* indium monofluoride, freestanding sheet: rVV10 electron affinity (EA) 3.1 eV
* Hf₃Mo₂C₂N₃ (R3m, rhombohedral): HSE06 mean density of states in a window of roughly ±0.2 eV centred on EF 0.302 states/eV per atom
* AuCd₂GaS₄ (I-42m, tetragonal): PBEsol volume 23 Å³ per atom
* LaBi₃Mo₄N₁₂ (C2, monoclinic): HSE06 computed Eg (direct) 1.894 eV
* V₂CrFe (Fm-3m, cubic): HSE06 computed E_gap 0.0 eV
* Sr5Bi2OTe (P4/mmm), on the lattice of Sr5Bi2OSe: PBEsol C33 92.80 GPa, C44 16.36 GPa, ν (Hill average) 0.266, polycrystalline longitudinal sound velocity 3.671 km/s, transverse wave speed cT in a polycrystalline solid 2.072 km/s, elastic Debye temperature θD 217.8 K
* InAlO₃ (R3c, rhombohedral), -1% (10-10) biaxial strain: r2SCAN static dielectric constant ε0 13
* V₆CrMn (Cmmm, orthorhombic): PET-OMat-S (machine-learned potential) E_form -0.1 eV per atom
* Mn₃HgS₄ (Pmm2, orthorhombic): r2SCAN (remark: not the ground state) E_form -0.8 eV per atom
* FePt₂Ni (P4/mmm, tetragonal), +0.5% [100] uniaxial strain: PBEsol net magnetization 1.2 Bohr magnetons per atom
* Ti₂MoPt (P4/mmm, tetragonal): WC mean density of states in a window of roughly ±0.2 eV centred on EF 0.709 states/eV per atom, ⟨vF⟩ 3.300 10⁵ m/s
* In₅GaN₅As (Cm, monoclinic), -2% (001) biaxial strain: PET-MAD-S 1.6 (machine-learned potential) energy relative to the unstrained structure 7.849 meV/atom, average in-plane stress (tensile positive) -3.926 GPa
* C₁₈H₁₂CuS₁₂ (P-1, triclinic), -0.75% (010) biaxial strain: rVV10 volume 13 Å³ per atom; vs expt.: unstrained C18H12CuS12 (P-1): volume = 12.90 Å³/atom (293 K, diffraction)
* ordered Cs₂AgAs₀.₅Sb₀.₅ (Amm2, orthorhombic): mTASK reciprocal of the direction-averaged inverse hole effective mass 1.859 m₀
* WMnAs (P4/nmm, tetragonal): HSE06 (remark: not the ground state) mean density of states in a window of roughly ±0.2 eV centred on EF 0.284 states/eV per atom, spin polarization around the Fermi energy -81.56 %, maximum spin magnetic moment on a single atom 3.910 Bohr magnetons
* YAsSb (P4/nmm, tetragonal): PET-OMat-S (machine-learned potential) C11 120.4 GPa, C12 75.72 GPa, C13 30.14 GPa, C33 106.3 GPa, C44 -6.27 GPa, highest zone-center phonon frequency of the computed cell 162.0 cm-1